Simulation summary

compound; symmetry; method; largest driving force per Co atom to decompose in water at pH 14 from 0.6 to 1.5 V [eV]
CdCo₂O₄; #227; derived from a Pourbaix diagram (r²SCAN+U, with tabulated energies of ions and oxides); 0.19